{"compound": "orthorhombic Li₃SbSe₂Te₂", "space_group": "Cmm2, orthorhombic", "method": "DFT-PBEsol", "remark": "without LO-TO splitting", "ω_max(Γ) [cm⁻¹]": 364}
{"compound": "La2PdCuGe2", "space_group": "P-6m2", "system": "+2.4% uniaxial strain along [1-100], other dimensions held", "method": "DFT-PBEsol", "remark": "without LO-TO splitting", "ω_max(Γ) [cm⁻¹]": 218}
{"compound": "rhombohedral MgGa₂HfO₆", "space_group": "R3, rhombohedral", "method": "r²SCAN+D3(BJ)", "remark": "without LO-TO splitting", "ω_max(Γ) [cm⁻¹]": 697}
{"compound": "rhombohedral TaNbCo₃Cu", "space_group": "R3m, rhombohedral", "system": "+3% biaxial strain in the (0001) plane", "method": "DFT-r2SCAN", "remark": "without LO-TO splitting", "ω_max(Γ) [cm⁻¹]": 381}
{"compound": "cubic GaVO₄", "space_group": "F4̄3m, cubic", "method": "PBEsol+U", "remark": "without LO-TO splitting", "ω_max(Γ) [cm⁻¹]": 1013}
{"compound": "MgTiF6", "space_group": "Fm-3m", "method": "r²SCAN+D3(BJ)", "remark": "without LO-TO splitting", "ω_max(Γ) [cm⁻¹]": 687}
{"compound": "rutile SnO₂", "space_group": "P4₂/mnm, tetragonal", "system": "+1% biaxial strain in the (100) plane", "method": "DFT-PBEsol", "remark": "without LO-TO splitting", "ω_max(Γ) [cm⁻¹]": 725, "measured": "unstrained SnO2 (rutile, P42/mnm): highest zone-centre phonon 782 cm⁻¹ (single crystal, B2g)"}
{"compound": "rhombohedral Hg₇S₂Se₃Te₂", "space_group": "R3m, rhombohedral", "system": "on the lattice of Cd7S2Se3Te2", "method": "PET-OMAD-S (machine-learned potential)", "remark": "without LO-TO splitting", "ω_max(Γ) [cm⁻¹]": 263}
{"compound": "Zn2SnGeSb4", "space_group": "I-4", "method": "DFT-r2SCAN", "remark": "without LO-TO splitting", "ω_max(Γ) [cm⁻¹]": 216}
{"compound": "monoclinic AlPO₄", "space_group": "P2₁, monoclinic", "system": "+2.4% biaxial strain in the (001) plane, other dimensions held", "method": "HISS", "remark": "without LO-TO splitting", "ω_max(Γ) [cm⁻¹]": 1309}
{"compound": "Pb3CdTe4", "space_group": "Pmmm", "system": "+2% biaxial strain in the (001) plane", "method": "DFT-PBEsol", "remark": "without LO-TO splitting", "ω_max(Γ) [cm⁻¹]": 113}
{"compound": "tetragonal YZrIr₂Al", "space_group": "I4̄m2, tetragonal", "system": "+2.4% uniaxial strain along [001]", "method": "DFT-PBEsol", "remark": "without LO-TO splitting", "ω_max(Γ) [cm⁻¹]": 347}
{"compound": "trigonal GaGeP", "space_group": "P3m1, trigonal", "method": "DFT (LDA)", "remark": "without LO-TO splitting", "ω_max(Γ) [cm⁻¹]": 379}
{"compound": "NiWO4", "space_group": "P2/c", "method": "DFT-PBEsol", "remark": "not the ground state; without LO-TO splitting", "ω_max(Γ) [cm⁻¹]": 829, "measured": "highest zone-centre phonon 892 cm⁻¹ (monoclinic wolframite, single crystal, 300 K, polarized Raman scattering)"}
{"compound": "Mg2Pb5Se2Te5", "space_group": "R3m", "method": "SevenNet-0 (machine-learned potential)", "remark": "without LO-TO splitting", "ω_max(Γ) [cm⁻¹]": 240}
{"compound": "monoclinic SrHfP₂O₈", "space_group": "C2/m, monoclinic", "method": "DFT-PBEsol", "remark": "without LO-TO splitting", "ω_max(Γ) [cm⁻¹]": 1185}